{"compound": "Sc4PtCd", "space_group": "F-43m, No. 216", "method": "r2SCAN", "volume [Å³ per atom]": 21.9}
{"compound": "Sr4(CN2)N2", "space_group": "Pnma, No. 62", "method": "HSE06", "net magnetic moment [μB per atom]": 0.00}
{"compound": "Sr5Nb3O13", "space_group": "P6_3/m, No. 176", "method": "HSE06, on the structure from r2SCAN, of the electrons alone, at long wavelengths", "birefringence": 0.012, "refractive index": 1.742}
{"compound": "HfPd15Pb4", "space_group": "P4/mmm, No. 123", "method": "r2SCAN", "phonon-limited resistivity at 300 K along the best direction in r2SCAN [μΩ cm]": 35.89}
{"compound": "Th2Ge", "space_group": "I4/mcm, No. 140", "method": "r2SCAN", "density [g/cm³]": 10.62, "energy above competing phases [meV/atom]": -12, "cohesive energy [eV/atom]": 5.89, "states at Fermi level [per eV per atom]": 0.60}
{"compound": "LaAuO", "space_group": "P4/nmm, No. 129", "method": "HSE06", "calculated least direct gap [eV]": 0.89, "calculated band gap with spin-orbit coupling [eV]": 0.35}
{"compound": "MgP2", "space_group": "Pna2_1, No. 33", "system": "gap: HSE06, wavelength: 589, thickness: 500", "method": "r2SCAN with independent particles and HSE06's gap, where absorption reaches 1 per μm", "remark": "by direct transitions alone, 0.28 eV above the indirect gap", "photon energy at which absorption reaches 1 per μm [eV]": 2.32}
{"compound": "CaCu2O4", "space_group": "I4_1/a, No. 88", "system": "carriers: electrons, per-atom: 0.05", "method": "PBEsol", "superconducting temperature with 0.05 electrons per atom [K]": 0.0, "superconducting temperature by anisotropic theory with 0.05 electrons per atom [K]": 0.0, "electron-phonon coupling λ with 0.05 electrons per atom": 0.11, "logarithmic mean energy of the phonons that couple with 0.05 electrons per atom [meV]": 33.1}
{"compound": "ordered Hg0.2Cd0.8Se", "space_group": "R3m, No. 160", "method": "Boltzmann equation in r2SCAN+rVV10", "share of the lattice thermal conductivity that is tunnelling between modes at 300 K by the Boltzmann equation in r2SCAN [%]": 8.56, "ratio of the best direction's lattice thermal conductivity to the worst's at 300 K by the Boltzmann equation in r2SCAN": 1.82, "lattice thermal conductivity in its worst direction at 300 K by the Boltzmann equation in r2SCAN [W/(m K)]": 0.84, "mean width of the phonons, as a share of their frequency, at 300 K by the Boltzmann equation in r2SCAN [%]": 4.77, "mean lattice thermal conductivity at 300 K by the Boltzmann equation in r2SCAN [W/(m K)]": 1.30}
{"compound": "beta-B2O3", "space_group": "Cmc2_1, No. 36", "system": "temperature: 300, grain: 1", "method": "HSE06", "lattice thermal conductivity along c at 300 K by the Boltzmann equation in HSE06 [W/(m K)]": 128.07, "measured": "B2O3 (amorphous): thermal conductivity = 0.58 W/(m K) (300 K)"}
{"compound": "CaNiP2O7", "space_group": "P-1, No. 2", "method": "r2SCAN+U", "largest atomic moment [μB]": 1.75, "magnetisation [T]": 0.00, "lead of parallel spins over the best other order [meV per magnetic atom]": -2}
{"compound": "Fe4Ni3", "space_group": "P-1, No. 2", "method": "r2SCAN", "density [g/cm³]": 8.41, "energy above competing phases [meV/atom]": 30, "cohesive energy [eV/atom]": 4.71, "states at Fermi level [per eV per atom]": 0.69}
{"compound": "HfIrGe", "space_group": "Pnma, No. 62", "system": "(100) surface plane", "method": "r2SCAN", "surface energy [J/m²]": 1.99}
{"compound": "Ag2AlBSe4", "space_group": "I-4", "method": "strained cells' stresses (r2SCAN)", "longitudinal modulus, as AMSET was given it [GPa]": 92}
{"compound": "ScGaO3", "space_group": "Pnma", "method": "r2SCAN", "density [g/cm³]": 5.40, "energy above competing phases [meV/atom]": 56, "cohesive energy [eV/atom]": 5.99}
{"compound": "MgAl2O4 spinel", "space_group": "Fd-3m", "method": "HSE06", "volume [Å³ per atom]": 9.4, "measured": "volume = 9.42 Å³/atom (diffraction)"}